Compound & Space group & System & Theory & Average volume per atom [Å^3/atom] & expt. \\
\hline
Be$_2$SiS$_4$ & I$\bar{4}$ & - & r2SCAN & 16.9 & - \\
Sr2CaH6 & P-3m1 & - & HSE06+D3 & 14.8 & - \\
Na$_3$Li$_3$Fe$_3$(PO$_4$)$_4$ & I2$_1$3 & - & r2SCAN+U & 12.4 & - \\
CdGeP$_2$ & Pna2$_1$ & - & r2SCAN & 22.5 & CdGeP2 (I-42d): volume = 22.15 Å³/atom (diffraction) \\
BaCu2O4 & Cmmm & - & r2SCAN+U & 15.9 & - \\
C1b MnAuSn & - & - & r2SCAN & 21.3 & - \\
ZnSn$_2$O$_5$ & Pmn2$_1$ & - & HSE06 & 11.9 & - \\
MnAl$_4$As$_4$Se & R3m & - & HSE06 & 23.4 & - \\
Zr$_{12}$O$_{23}$ & P1 & - & r2SCAN & 12.1 & - \\
InSn2SbO8 & C2/m & - & r2SCAN & 12.2 & - \\
NdDyBiO$_4$Br & P4mm & - & HSE06 & 18.1 & - \\
Zr$_4$Nb$_4$Ni & Cmcm & - & r2SCAN & 19.2 & - \\
Pd$_2$B & Pnnm & - & r2SCAN & 12.7 & volume = 12.47 Å³/atom (diffraction) \\
pyrite-type MgSe$_2$ & Pa$\bar{3}$ & - & r2SCAN & 22.5 & - \\
Be$_3$As$_2$ & I4$_1$/acd & without spin polarization & r2SCAN & 14.8 & - \\
K5Na2LiSi8 & P21 & - & r2SCAN & 28.8 & - \\
rhombohedral AlF$_3$ & - & - & r2SCAN & 10.8 & volume = 10.92 Å³/atom (diffraction) \\
MgS2 & Pa-3 & - & r2SCAN & 18.9 & - \\
ScZr$_2$N$_2$ & Immm & - & r2SCAN & 14.5 & - \\
CaRe4B4 & P42/n & - & r2SCAN & 12.8 & - \\
Cd2AsBr & P2/m & - & r2SCAN+rVV10 & 28.5 & - \\
K$_2$NaTlZn$_6$O$_8$ & P1 & - & r2SCAN & 14.4 & - \\
GeNbCl$_8$ & Cmmm & - & r2SCAN+rVV10 & 26.4 & - \\
Cu4CdSn & P-6m2 & - & r2SCAN & 14.8 & - \\